ZrTiS3Se [P3m1], +1.8% shear strain between [1-100] and [0001] by r2SCAN+D3(BJ) → average distance from each atom to its closest neighbor 2.511 Å, smallest first-neighbour distance of zirconium 2.543 Å, longest center-to-vertex distance in the Zr coordination polyhedron 2.545 Å
CdI2-type HfSe2, -0.75% biaxial strain in the (0001) plane by PBE+D3(BJ) → average volume per atom 23.9 Å3/atom
HfO2 [Pca2_1], -0.8% uniaxial strain along [010] by DFT-PBEsol → hole effective mass m_h* harmonically averaged over directions 2.018 m₀, energy difference ΔE with respect to the unstrained lattice 0.767 meV atom⁻¹, uniaxial stress σ (positive in tension) -2.593 GPa
Ni6InAs [P4/mmm], +2.4% biaxial strain in the (100) plane by DFT-PBE → average volume per atom 12.5 Å3/atom
KCrAs2O7 [C2] by DFT-PBE → highest spin moment of any atom 2.968 Bohr magnetons
ThIn4C4 [I4/m] by PET-OMat-S (machine-learned potential) → ΔE_f 0.73 eV per atom
NiCl2, sheet by DFT-PBEsol → CBM depth below vacuum 5.36 eV
InGaS2 [P-6m2], +0.75% biaxial strain in the (0001) plane by PBE+D3(BJ) → energy difference ΔE with respect to the unstrained lattice 0.716 meV atom⁻¹, average in-plane stress (σ_xx + σ_yy)/2 (tensile > 0) 0.796 GPa
HfPtSe3Te [P3m1], -1% biaxial strain in the (0001) plane by PBE+D3(BJ) → average DOS within approximately ±0.2 eV of the Fermi level 0.205 states/eV per atom, energy difference ΔE with respect to the unstrained lattice 2.135 meV atom⁻¹, average in-plane stress (σ_xx + σ_yy)/2 (tensile > 0) -1.422 GPa
LiSi2N3 [Cmc2_1], +3.38% shear strain between [100] and [001] by DFT (LDA) → lowest Γ-point phonon frequency excluding acoustic modes (imaginary reported as negative) 255.8 1/cm, mean electronic dielectric constant ε_∞ 4.303, orientationally averaged refractive index in the long-wavelength limit 2.074
PbBi2TiO6 [R3], +1% biaxial strain in the (0001) plane by DFT-PBEsol (remark: doubtful) → hole effective mass m_h* harmonically averaged over directions 0.955 m₀
Ge2SbBiSe5 [P3m1] by rev-vdW-DF2 → theoretical density 6.277 g/cc, average distance from each atom to its closest neighbor 2.831 Å, unit cell dimension a 4.057 Å, lattice constant c 16.16 Å, mean first-shell distance ⟨R⟩ for the Se site 2.890 Å
Pb3SnS2Se2 [Pmmm] by PET-OMAD-S (machine-learned potential) → average volume per atom 26.6 Å3/atom
LaYAl2O6 [I-42m] by GW (G₀W₀@PBE) → computed band gap 5.27 eV
In4GaAlP6 [Pm], +1.5% uniaxial strain along [100] by HSE06@PBE → computed band gap 1.45 eV
PtPbSeTe [P4/mmm] by SCAN (remark: doubtful: it includes the strain energy of another functional's geometry) → ΔE_f -0.10 eV per atom
WPtGe [P-62m] by rSCAN → average volume per atom 15.3 Å3/atom
YSc4InN6 [Cm], +1.2% shear strain between [010] and [001] by DFT-PBEsol → energy difference ΔE with respect to the unstrained lattice 0.718 meV atom⁻¹, shearing stress (τ) 1.619 GPa
BaSrTi2O6 [P4/mmm] by DFT-PBEsol (remark: doubtful: the cells may differ in a second way, such as a distortion that only some of them made, so their differences needn't come from the stated change) → computed band gap 1.80 eV [measured: Ba0.5Sr0.5TiO3 (alloy, Pm-3m): optical gap 3.05 eV (film, spin-coated at 5500 rpm on Si, annealed at 850 C, Tauc plot from reflectance)]
Ni [Fm-3m], +0.8% uniaxial strain along [001] by EAM (force field) → average volume per atom 10.9 Å3/atom [measured: unstrained Ni (Fm-3m): volume 10.94 Å³/atom (293 K, diffraction)]
WMoO6 [Pm], +0.75% shear strain between [100] and [010] by HSE06@PBE → computed band gap 2.96 eV
Ti3Ta3C4Si2 [P3m1] by DFT-PBE → unit cell dimension a 3.128 Å, lattice constant c 17.78 Å, theoretical density 8.714 g/cc, average distance from each atom to its closest neighbor 2.243 Å, smallest first-neighbour distance of tantalum 2.172 Å, longest center-to-vertex distance in the Ta coordination polyhedron 2.236 Å
SrCaNi5Zn5 [Cmm2], -3% uniaxial strain along [100] by TPSS → computed band gap 0.00 eV
YSc3GaN5 [Cm], on the lattice of YSc3InN5 by DFT-PBEsol → average distance from each atom to its closest neighbor 2.200 Å, ⟨d_NN⟩ (Ga site, 6-fold coordination) 2.286 Å